First-principles data

formula, symmetry, system, functional, remark, computed band gap [eV], observed
tetragonal arsenic(V) fluoride, "I4/m, No. 87", biaxially strained by +1.6% in the (001) plane, PBE+D3, doubtful: it relaxed to a cell whose proportions differ from the given one's by over 8%, 3.08, -
monoclinic In4GaAlAs6, "Cm, No. 8", pressure: 3 GPa, LDA, -, 0.25, -
hexagonal dicesium carbonate, "P63/mcm, No. 193", -, PBE, -, 3.53, -
trigonal Ga3PAs2, "P3m1, No. 156", under uniaxial strain of -2% in the [1-100] direction, HSE06@PBE, -, 1.42, -
tetragonal AuLi2AsTe4, "P-42m, No. 111", -, PBE, -, 0.00, -
tetragonal Li4SrSe2I2, "P4/mmm, No. 123", "[110] axis strained by +2%, remaining dimensions unchanged", PBE, -, 2.13, -
monoclinic AsPSe3, "C2/m, No. 12", -, PBE+D3(BJ), -, 0.25, -
monoclinic yttrium orthotantalate, "P21, No. 4", biaxially strained by +2.4% in the (001) plane, GLLB-SC, -, 5.38, "YTaO4 (P2/c): optical gap 5.1 eV (at an unstated temperature, from absorption and luminescence, on a powder)"
monoclinic ordered Sc0.5In0.5N, "Pm, No. 6", under uniaxial strain of +1.5% in the [100] direction, PBE, -, 1.45, -
trigonal ZrPt2Se6, "P-3m1, No. 164", in the TiPt2Se6 lattice, PBEsol, -, 0.00, -
CdGeNAs, P3m1, -, r2SCAN+D3(BJ), -, 0.17, -
monoclinic BaPbTi2O6, "Pm, No. 6", -, HSE06, -, 3.12, -
orthorhombic ordered Zr0.5Ti0.5Si, "Pmm2, No. 25", pressure: 10 GPa, PBE, -, 0.00, -
β′-MgAg, -, -, rVV10, -, 0.00, "band gap 0 eV (metallic, no gap)"
rhombohedral InGaPAs, "R3m, No. 160", under uniaxial strain of -1.5% in the [11-20] direction, PBE, doubtful: the gap is so narrow that the bands may be crossed or inverted, 0.11, -
CuAu-ordered Ga0.5Al0.5N, "P-4m2, No. 115", -, HSE06@PBE, -, 3.95, -
ZrHf3O8, C222, -, HSEsol, -, 5.78, -
hexagonal AlGa3B4N4P4, "P-6m2, No. 187", -, PBE+D3(BJ), -, 0.25, -
tetragonal ordered In0.5Al0.5P, "P-4m2, No. 115", under uniaxial strain of -1% in the [001] direction, r2SCAN+rVV10, -, 1.89, "In0.5Al0.5P (alloy, F-43m): smallest direct gap 2.69 eV (film, 5 K)"
tetragonal SnWO5, "I4mm, No. 107", -, HSE06@PBE, -, 4.07, -
SnO, -, "sheet, +3% uniaxial strain along a shortest lattice vector, other dimensions held", r²SCAN, -, 3.38, -
layered perovskite Li2SrTa2O7, "I4/mmm, No. 139", biaxially strained by +2.4% in the (001) plane, HSE03, -, 3.32, "unstrained Li2SrTa2O7 (I4/mmm): band gap 3.9 eV (powder, diffuse reflectance)"
tetragonal lead zirconate titanate 50/50, "I4/m, No. 87", biaxially strained by -1.6% in the (001) plane, PBEsol, -, 2.00, -
monoclinic Ru2PtNi, "P2/m, No. 10", in the Fe2PtNi lattice, PBE, -, 0.00, -
indium monophosphide, -, under uniaxial strain of +1.5% in the [110] direction, HSE06@PBE, -, 1.15, "unstrained InP (sphalerite, F-43m): band gap 1.35 eV (at Γ)"
ZrI4, P2/c, -, PBE+D3(BJ), -, 1.72, -
cubic perovskite SrNbO3, "Pm-3m, No. 221", biaxially strained by +1.5% in the (110) plane, rSCAN, -, 0.00, -
rhombohedral Ru3NiSi4, "R3, No. 146", -, PBEsol, -, 0.00, -
Nb2CoNiSi2, R-3m, on the lattice of W2CoNiSi2, AM05, -, 0.00, -
monoclinic Pd4Ni4Ge3Si5, "Pm, No. 6", in the Co4Ni4Ge3Si5 lattice, PBEsol, -, 0.00, -
tetragonal ordered In0.8Al0.2N, "I4/mmm, No. 139", -, r²SCAN, -, 0.71, -
Li2MnCoAs2, P-4m2, "+2.4% biaxial strain in the (001) plane, other dimensions held", PBEsol, doubtful, 0.00, -